DFT results

CuPt3 (space group P4/mmm) by hybrid DFT (HSE06) → electronic density of states near the Fermi level (within about 0.2 eV) 0.957 states/eV per atom, mean magnitude of the group velocity on the Fermi surface 4.677 10⁵ m/s
ordered In0.75Al0.25As (space group Pm) by evGW0@r2SCAN → computed band gap Eg 0.95 eV
CrB-type NiB, +2.25% shear deformation between [100] and [010] by DFT (r2SCAN) → mean nearest-neighbor separation 1.934 angstrom, minimum first-shell distance around B 1.783 angstrom, largest B–ligand distance in the first coordination shell 1.783 angstrom
HfTaNi4Si4 (space group Cmmm), at 15 GPa by PET-OMAD-S (machine-learned potential) → atomic volume 12.0 Å³/atom
PdVSi2 (space group P4/mmm) by DFT (r2SCAN) → computed band gap Eg 0.00 eV
orthorhombic SiSe2 (space group Ibam), at 2 gigapascals by PET-MAD-S 1.6+D3(BJ) (machine-learned potential) → atomic volume 25.1 Å³/atom; vs lab value: SiSe2 (Ibam) at ambient pressure: volume = 28.28 Å³/atom (diffraction)
pyrochlore Hf2Y2O7 by r2SCAN+D3(BJ) → atomic volume 12.9 Å³/atom
Ag2Au2PtPdY2 (space group C222) by WC → computed band gap Eg 0.00 eV
B20 RuSi, (111) plane strained biaxially by -3% by DFT (PBEsol) → E_strain 36.29 meV per atom, average in-plane normal stress (+ tensile, − compressive) -15.43 GPa
AgRbH2I4 (space group I222) by DFT (PBEsol) (remark: without LO-TO splitting) → highest optical phonon frequency at Γ 858 1/cm
YLa2Mg (space group P4mm), (001) plane strained biaxially by +0.8% by WC → electronic density of states near the Fermi level (within about 0.2 eV) 1.350 states/eV per atom, mean magnitude of the group velocity on the Fermi surface 2.724 10⁵ m/s
V3HfC2N2 (space group Pmmm) by DFT (r2SCAN) → electronic density of states near the Fermi level (within about 0.2 eV) 0.557 states/eV per atom
Al2InN3 (space group I-4m2), (001) plane strained biaxially by +1% by DFT (PBEsol) → E_strain 1.423 meV per atom, average in-plane normal stress (+ tensile, − compressive) 1.992 GPa
RbFr2H3 (space group I4/mmm) by LDA+SOC → formation energy per atom -0.22 eV/atom
Ti3NbIr2 (space group Cmmm) by DFT (r2SCAN) → mass per unit volume 11.19 g/cc, mean nearest-neighbor separation 2.688 angstrom, lattice parameter a 4.464 angstrom, cell parameter along the b axis 13.47 angstrom, lattice constant c 3.066 angstrom, average of the 8 shortest interatomic distances from the Nb site 2.723 angstrom
InGaZnO4 (space group R3m) by GW (G0W0@r2SCAN) → computed minimum direct energy gap 3.160 eV; vs lab value: InGaZnO4 (R-3m): band gap = 3.5 eV (single crystal)
GaZn2 (space group P-3m1) by DFT (r2SCAN) → product of resistivity and electron mean free path along the c direction 9.545 10⁻¹⁶ Ω m²
In4GaSb5 (space group R3m) by PET-MAD-S 1.6 (machine-learned potential) → lowest optical-branch frequency at the BZ center (negative for an imaginary mode) 28.04 1/cm, isotropic average of the lattice thermal conductivity tensor at 300 K 11.90 W/m-K, in-plane (⊥ c) lattice thermal conductivity at 300 K 12.61 W/m-K, lattice thermal conductivity parallel to c (300 K) 10.48 W/m-K, isotropic average of the lattice thermal conductivity tensor at 300 K in the absence of isotopic disorder 11.98 W/m-K
BiRbFr2H2F4 (space group I4/mmm) by DFT (PBEsol) → average ε∞ 3.156, mean long-wavelength refractive index 1.776, optical anisotropy Δn (ne − no) 0.243
CdPdYGe2 (space group I-4m2) by DFT (r2SCAN) → formation energy per atom -0.59 eV/atom
Na2In2TeSe3 (space group C2) by MACE-MPA-0 (machine-learned potential) → polycrystalline shear modulus in the Voigt-Reuss-Hill approximation 7.12 GPa, isotropic Young's modulus in the Voigt–Reuss–Hill (VRH) scheme 19.46 GPa, Voigt-Reuss-Hill Poisson ratio ν_VRH 0.367, polycrystalline longitudinal sound velocity 2.900 km/s, polycrystalline transverse sound velocity 1.328 km/s, Debye temperature (elastic) 139.0 K
HfCu2Te3 (space group P2_1/m) by DFT (PBEsol) → lowest optical-branch frequency at the BZ center (negative for an imaginary mode) 35.14 1/cm
Sn2HgPbSe4 (space group Pmmm) by MACE-MPA-0 (machine-learned potential) → atomic volume 27.3 Å³/atom
ScLuIn6O2 (space group Fm-3m) by rMS-RPBEl → atomic volume 21.7 Å³/atom
PtRbH2 (space group Cmcm) by r2SCAN+D3(BJ) → atomic volume 19.5 Å³/atom
In3Sc2Ca (space group P4/mmm) by optB86b-vdW → computed band gap Eg 0.00 eV
cristobalite-type AlPO4 (space group I-4), uniaxial strain ∥ [100]: +0.75% by GAM → atomic volume 15.8 Å³/atom; vs lab value: unstrained AlPO4 (P3221): volume = 12.88 Å³/atom (298 K, diffraction)
ω-Nb (space group P6/mmm) by DFT (r2SCAN) → atomic volume 18.4 Å³/atom; vs lab value: Nb (Im-3m): volume = 18.07 Å³/atom (diffraction)
Ge3Se4O2 (space group P1), (010) plane strained biaxially by +2.4% by DFT (r2SCAN) → largest Ge–ligand distance in the first coordination shell 1.787 angstrom, perpendicular strain ε⊥ along the (010) normal -1.684 %
SnCdCu2Se3Te (space group Cm), (010) plane strained biaxially by -1% by hybrid DFT (HSE06) → computed minimum direct energy gap 0.716 eV, E_strain 1.840 meV per atom, average in-plane normal stress (+ tensile, − compressive) -1.070 GPa
Au2InAg (space group Pmm2) by DFT (PBEsol) → lowest optical-branch frequency at the BZ center (negative for an imaginary mode) 55.63 1/cm
YLa7Se12 (space group C2) by DFT (r2SCAN) → computed band gap Eg 2.24 eV